Computed values

[r²SCAN] paralstonite BaCa(CO₃)₂: calculated energy gap = 4.8 eV
[r²SCAN+rVV10] Pb₂Bi₂Te₅ (space group #164): density = 7.84 g/cm^3, energy above the convex hull of competing phases = 4 meV atom⁻¹, atomization energy per atom = 3.01 eV per atom [observed: Pb2Bi2Te5 (Pb2Bi2Se5 type, P-3m1): density 8.1 g/cm³ (film, from lattice parameters, electron diffraction)]
[r²SCAN] TiReB (space group #63) (remark: +0.97 eV and +2.54 eV on other faces): E_ads(H) − E_ads(N) (r2SCAN) = 1.052 eV
[r²SCAN] V₂Ru₃Be (space group #123): V/N = 12 Å³ per atom
[r²SCAN] Li₂LaGe₂ (space group #139): formation energy from the elements = -0.7 eV per atom
[HSE06] sulvanite Cu₃NbS₄ (space group #215): calculated direct band gap = 3.11 eV, calculated SOC-corrected band gap = 2.60 eV
[r²SCAN] AgSnF₆ (space group #2): density = 4.86 g/cm^3, energy above the convex hull of competing phases = -33 meV atom⁻¹, atomization energy per atom = 3.60 eV per atom
[r²SCAN] DyCuSn (space group P63mc) (remark: 4f moments left out): magnetization M = 0.0 Bohr magnetons per atom
[r²SCAN+rVV10] Sn₂Se₃ (space group #164): V/N = 26 Å³ per atom
[r²SCAN+D4] Nd3GaC3 (space group P63/m): density = 6.71 g/cm^3, energy above the convex hull of competing phases = 239 meV atom⁻¹
[HSEsol] Ba₃NiO₄ (space group #167): V/N = 18 Å³ per atom
[r²SCAN+rVV10] Na₅SnBi₄ (space group #123): magnetization M = 0.0 Bohr magnetons per atom
[r²SCAN+rVV10] HgIBr(001) slab (space group #36): surface formation energy = 0.1 J/m2
[RPBE] Hf₂AlGe₃(001) slab (space group #38): RPBE ΔE_ads(*N) = 0.02 eV
[r²SCAN+rVV10] AlSiP₃ (space group #62): shear modulus μ = 69 GPa, modulus of elasticity in tension = 167 GPa
[r²SCAN+U] GdCuW₂O₈ (space group #2): V/N = 13 Å³ per atom [observed: volume 12.63 Å³/atom (diffraction)]